First-principles data

r²SCAN run on ZrMnCoGe (F-43m), under biaxial strain of -3% in the (001) plane finished: volume = 13.0 Å3/atom
MACE-MPA-0+D3(BJ) (machine-learned potential) run on RbNa2SbO4 (I-42m) finished: volume = 17.1 Å3/atom
Stillinger-Weber (force field) run on Cd4HgS4Te (Imm2), under biaxial strain of -2% in the (001) plane finished: volume = 26.0 Å3/atom
PBEsol run on ScHfSnN (P-6m2) finished: formation energy = -1.31 eV atom⁻¹
PBEsol run on SnSi7C2Ge6 (Imm2) finished: volume = 18.8 Å3/atom
r2SCAN+D3(BJ) run on Ga2Se2S (Cm), under biaxial strain of -1.5% in the (100) plane finished: softest optical mode frequency at q = 0 (negative if unstable) = 36.30 cm^-1
PBEsol run on CsRbLi4BiSb (Pmm2), under an applied pressure of 8 GPa finished: volume = 23.1 Å3/atom
r²SCAN run on Ag2CdSiSSe3 (Cm), -1% biaxial strain in the (001) plane finished: energy difference ΔE with respect to the unstrained lattice = 0.850 meV atom⁻¹, direction-averaged in-plane stress σip (positive for tension) = -0.551 GPa
PBEsol run on CdAs2O6 (P-31m) (remark: without LO-TO splitting) finished: highest phonon wavenumber at q = 0 (without LO–TO splitting) = 720 cm^-1
MACE-MPA-0 (machine-learned potential) run on Sc2RhZn (P4/mmm) (remark: without LO-TO splitting) finished: highest phonon wavenumber at q = 0 (without LO–TO splitting) = 198 cm^-1
r²SCAN run on MgZn2SeTe2 (P3m1), uniaxial strain ∥ [0001]: +2.4% finished: energy difference ΔE with respect to the unstrained lattice = 3.822 meV atom⁻¹, stress along the uniaxial loading direction (positive for tension) = 1.851 GPa
SCAN+rVV10 run on L12 Mn3Ge (Pm-3m), +2.4% uniaxial strain along [001] finished: near-Fermi-level density of states (DOS, window half-width ≈ 0.2 eV) = 0.767 states/eV per atom, avg. Fermi velocity vF = 2.010 10⁵ m/s, spin polarization ratio near the Fermi energy = -19.05 %, largest single-site spin moment (m_max) = 3.009 μ_B, energy difference ΔE with respect to the unstrained lattice = 5.037 meV atom⁻¹, stress along the uniaxial loading direction (positive for tension) = 3.313 GPa [measured: unstrained Mn3Ge (Pm-3m): ordered moment = 0.87 μB (powder, for Mn, saturation magnetisation per Mn)]